Computed values

Zr3N4 (I-43d) by GGA-PBE => volume 16.1 Å³/atom
Zr2PtNiSn2 (No. 160) by MACE-MPA-0 (machine-learned potential) => volume 20.6 Å³/atom
germanium-I by GGA-PBE => volume 24.7 Å³/atom; vs expt.: volume = 22.63 Å³/atom (298 K, diffraction)
In2AlGaN4 (No. 6) by GFN1-xTB (tight binding) => volume 14.8 Å³/atom
Ti2TaNbO8 (No. 71) by GGA-PBE => volume 11.4 Å³/atom
copper gallium oxide (CuGaO2) (No. 160) by rev-vdW-DF2 => volume 11.8 Å³/atom; vs expt.: CuGaO2 (R-3m): volume = 11.32 Å³/atom (diffraction)
Fe2P-type Pt2Ge by GGA-PBE => volume 15.8 Å³/atom
rhombohedral BiAlO3 (R3c) by PET-OMat-S (machine-learned potential) => volume 11.4 Å³/atom
Ca4PAsI2 (C2/m) by PET-OMat-S (machine-learned potential) => volume 30.8 Å³/atom
RuCoSi2 (No. 4) by GGA-PBE => volume 12.2 Å³/atom
In4AlGaAs6 (Cm) by r²SCAN => volume 26.4 Å³/atom
NiTiO2Br2 (No. 25) by rev-vdW-DF2 => volume 17.7 Å³/atom
CoMoSi4 (No. 65) by r²SCAN (remark: doubtful) => volume 12.8 Å³/atom
CdHg3S2Te2 (No. 35) by MACE-MPA-0 (machine-learned potential) => volume 31.8 Å³/atom
Zr6C5N (No. 162) by MACE-MPA-0 (machine-learned potential) => volume 12.9 Å³/atom
PtPdSi2 (Pmc21) by SevenNet-0 (machine-learned potential) => volume 15.3 Å³/atom